DFT results

MgHf4Zn (space group P4/mmm, No. 123) | PBEsol | bulk modulus B: 88 GPa
Mn8In (space group I4/mmm, No. 139) | MACE-MPA-0 (machine-learned potential) | bulk modulus B: 144 GPa
HfZrAg2 (space group Cmm2, No. 35) | r2SCAN | bulk modulus B: 121 GPa
MnAl2O4 spinel (space group Fd-3m, No. 227) | MACE-MPA-0 (machine-learned potential) (remark: not the ground state) | bulk modulus B: 186 GPa; vs lab value: bulk modulus 200 GPa (single crystal, Brillouin scattering)
In4PSb3 (space group R3m) | PBEsol | bulk modulus B: 47 GPa
SrTiSb2 (space group R-3m) | PBEsol | bulk modulus B: 57 GPa
Ag2GeS2Te (space group Cmc21, No. 36) | PET-OMat-S (machine-learned potential) | bulk modulus B: 46 GPa
Zr3O2 (space group R-3c) | PBEsol | bulk modulus B: 194 GPa
Zr2ZnAl (space group I4/mmm, No. 139) | PBEsol | bulk modulus B: 110 GPa
Al4Se3S3 (space group Cm, No. 8) | HSE06+D3(BJ) | bulk modulus B: 48 GPa
LiCd2GaSe4 (space group I-42m, No. 121) | r2SCAN | bulk modulus B: 45 GPa
PdAu3Cu2In3 (space group P-62m, No. 189) | PET-MAD-S 1.6 (machine-learned potential) | bulk modulus B: 94 GPa
Mg3ZnSe4 (space group I-42m, No. 121) | r2SCAN | bulk modulus B: 53 GPa
Sc4TiIr5 (space group P4/mmm) | PBEsol | bulk modulus B: 188 GPa
SiSbSe3 (space group R-3) | rVV10 | bulk modulus B: 31 GPa
BeZn2S3 (space group Imm2) | PBEsol | bulk modulus B: 84 GPa
V2FeGa (space group Ama2) | r2SCAN | bulk modulus B: 209 GPa
HgAl2Se2 (space group C2/m, No. 12) | PBEsol | bulk modulus B: 20 GPa
Sc6RhAs2 (space group P-62m, No. 189) | SevenNet-0 (machine-learned potential) | bulk modulus B: 82 GPa
Cs2OsCl5Br (space group I4mm, No. 107) | PBEsol | bulk modulus B: 12 GPa
MgScZr2 (space group P4mm, No. 99) | PBEsol | bulk modulus B: 68 GPa
PtNiCuRu (space group Imm2) | PBEsol | bulk modulus B: 252 GPa
Rb2WClI3Br2 (space group Cm, No. 8) | PBEsol | bulk modulus B: 12 GPa
BaLaAu2Zn2 (space group P-3m1, No. 164) | HSE06 | bulk modulus B: 50 GPa